{"formula": "cubic perovskite SrCoO3", "sg": "Pm-3m", "xc": "rSCAN", "average DOS within approximately ±0.2 eV of the Fermi level [states/eV per atom]": 0.606, "DOS spin polarization near EF [%]": -70.15, "largest local magnetic moment (spin contribution) [Bohr magnetons]": 2.124, "observed": "ordered moment = 2.5 μB (cubic perovskite, single crystal, for Co, high-pressure synthesis)"}
{"formula": "hcp platinum", "sg": "P63/mmc", "xc": "PBE", "volume per atom [Å³/atom]": 15.8, "observed": "Pt (Fm-3m): volume = 15.09 Å³/atom (diffraction)"}
{"formula": "iridium(IV) oxide", "sg": "Pa-3", "case": "under biaxial strain of +2% in the (111) plane, other dimensions fixed", "xc": "PET-OMat-S (machine-learned potential)", "softest optical mode frequency at q = 0 (negative if unstable) [cm^-1]": 173.5}
{"formula": "titanium(III) nitride", "case": "+1.5% [111] uniaxial strain", "xc": "rev-vdW-DF2", "average DOS within approximately ±0.2 eV of the Fermi level [states/eV per atom]": 0.426, "Fermi-surface average of vF [10⁵ m/s]": 6.956, "strain-induced change in total energy [meV atom⁻¹]": 2.727, "uniaxial normal stress (compression negative) [GPa]": 6.243}
{"formula": "lanthanum oxyselenide", "sg": "P-3m1", "xc": "HSE06@PBE", "calculated minimum direct band gap [eV]": 3.971}
{"formula": "Ba2BiNbO6 (barium bismuth niobium oxide)", "sg": "P4/mmm", "case": "under 4 GPa pressure", "xc": "PBE", "average DOS within approximately ±0.2 eV of the Fermi level [states/eV per atom]": 0.132}
{"formula": "ZrPtSe4", "sg": "C2/m", "xc": "LDA", "formation energy [eV atom⁻¹]": -0.78}
{"formula": "Mn3Co2Ni7", "sg": "P2/m", "case": "-1.6% biaxial strain in the (001) plane", "xc": "PBEsol", "average DOS within approximately ±0.4 eV of the Fermi level [states/eV per atom]": 1.260, "DOS spin polarization near EF [%]": 23.69, "largest local magnetic moment (spin contribution) [Bohr magnetons]": 2.657, "strain-induced change in total energy [meV atom⁻¹]": 7.488, "mean biaxial stress (tension positive) [GPa]": -7.283}
{"formula": "WMoP2Br2", "sg": "P-6m2", "xc": "rev-vdW-DF2", "volume per atom [Å³/atom]": 18.6}
{"formula": "InAl5P2As4", "sg": "Pmm2", "case": "+2.4% biaxial strain in the (010) plane, other dimensions held", "xc": "HSE06@PBE", "calculated energy band gap [eV]": 1.91}
{"formula": "Cd3Zn3S5Se", "sg": "Cm", "xc": "optB88-vdW", "calculated minimum direct band gap [eV]": 1.468}
{"formula": "Zr4Al3 intermetallic", "sg": "P6/mmm", "case": "+1.2% (0001) biaxial strain", "xc": "EAM (force field)", "remark": "doubtful: it relaxed to a cell whose proportions differ from the given one's by over 8%", "volume per atom [Å³/atom]": 20.8}
{"formula": "kesterite Ag2ZnSiSe4", "case": "-1% [100] uniaxial strain", "xc": "MACE-MPA-0 (machine-learned potential)", "volume per atom [Å³/atom]": 24.9}
{"formula": "rock-salt ScBi", "sg": "Fm-3m", "xc": "PBE", "D_calc [g/cm^3]": 7.681, "average nearest-neighbor distance ⟨dNN⟩ [Å]": 3.017, "length of lattice vector a [Å]": 6.033, "average nearest-neighbor distance at the 6-coordinate Bi site [Å]": 3.017, "observed": "a = 5.95 Å (NaCl type)"}
{"formula": "WMo intermetallic", "sg": "Cmme", "case": "under biaxial strain of +1.6% in the (001) plane, other dimensions fixed", "xc": "SevenNet-0 (machine-learned potential)", "softest optical mode frequency at q = 0 (negative if unstable) [cm^-1]": 59.48}
{"formula": "TaSe2", "case": "sheet, +0.75% uniaxial strain along a shortest lattice vector", "xc": "PBE", "remark": "without LO-TO splitting", "highest-frequency Γ mode without LO–TO splitting [cm^-1]": 251}
{"formula": "Ti4Ir7Ge6 (titanium iridium germanide)", "sg": "Im-3m", "xc": "PET-OMat-S (machine-learned potential)", "compression modulus [GPa]": 195}
{"formula": "WMo3N4 (tungsten molybdenum nitride)", "sg": "P-6m2", "xc": "PBE", "C33 [GPa]": 733.0, "C44 [GPa]": 216.8}
{"formula": "Ta3NbRu4", "sg": "Pmmm", "case": "at 1.5 GPa", "xc": "PBEsol", "volume per atom [Å³/atom]": 15.4}
{"formula": "wurtzite AlAs", "sg": "P63mc", "xc": "PBEsol", "softest optical mode frequency at q = 0 (negative if unstable) [cm^-1]": 67.03, "ε∞ (isotropic average)": 9.530, "polarization-averaged long-wavelength refractive index": 3.087, "observed": "AlAs (F-43m): electronic permittivity = 8.16, refractive index = 3 (at 827 nm, at about 1.5 eV)"}
{"formula": "PbSiO4", "sg": "Cmmm", "case": "at the lattice parameters of HfSiO4", "xc": "PBEsol", "remark": "without LO-TO splitting", "highest-frequency Γ mode without LO–TO splitting [cm^-1]": 848}
{"formula": "Ge2SiC", "sg": "P3m1", "case": "under 8 GPa pressure", "xc": "r²SCAN", "remark": "doubtful", "average DOS within approximately ±0.2 eV of the Fermi level [states/eV per atom]": 0.250}
{"formula": "RuIrNi2Al5 intermetallic", "sg": "Pmm2", "xc": "PBEsol", "volume per atom [Å³/atom]": 15.7}
{"formula": "hexagonal diamond elemental silicon", "case": "+0.5% [1-100] uniaxial strain", "xc": "LDA", "strain-induced change in total energy [meV atom⁻¹]": 0.267, "uniaxial normal stress (compression negative) [GPa]": 0.876}
{"formula": "KSr2AsBr2", "sg": "P-6m2", "xc": "SCAN", "volume per atom [Å³/atom]": 34.0}
{"formula": "Ti2CN", "sg": "P4/mmm", "case": "under 8 GPa pressure", "xc": "PBEsol", "relative volume change [%]": -2.634}
{"formula": "TaTiC2 (tantalum titanium carbide)", "sg": "R-3m", "case": "+2.4% [1-100] uniaxial strain", "xc": "PBE", "volume per atom [Å³/atom]": 10.9}
{"formula": "SnGeO2", "sg": "P4/nmm", "case": "+4.5% (001) biaxial strain", "xc": "LDA", "softest optical mode frequency at q = 0 (negative if unstable) [cm^-1]": -102.8}
{"formula": "ZrFePdSi2 (zirconium iron palladium silicide)", "sg": "I-4m2", "xc": "PET-OMat-S (machine-learned potential)", "volume per atom [Å³/atom]": 14.8}
{"formula": "WMoTe4 (tungsten molybdenum telluride)", "sg": "P-3m1", "xc": "rev-vdW-DF2", "calculated energy band gap [eV]": 0.72}
{"formula": "strontium hydride chloride", "sg": "P63/mmc", "xc": "PBE", "remark": "without LO-TO splitting", "highest-frequency Γ mode without LO–TO splitting [cm^-1]": 979}
{"formula": "AuHO2", "case": "nanosheet, uniaxially strained by -1.5% along a shortest lattice vector", "xc": "LDA", "remark": "doubtful", "electron affinity [eV]": 4.87}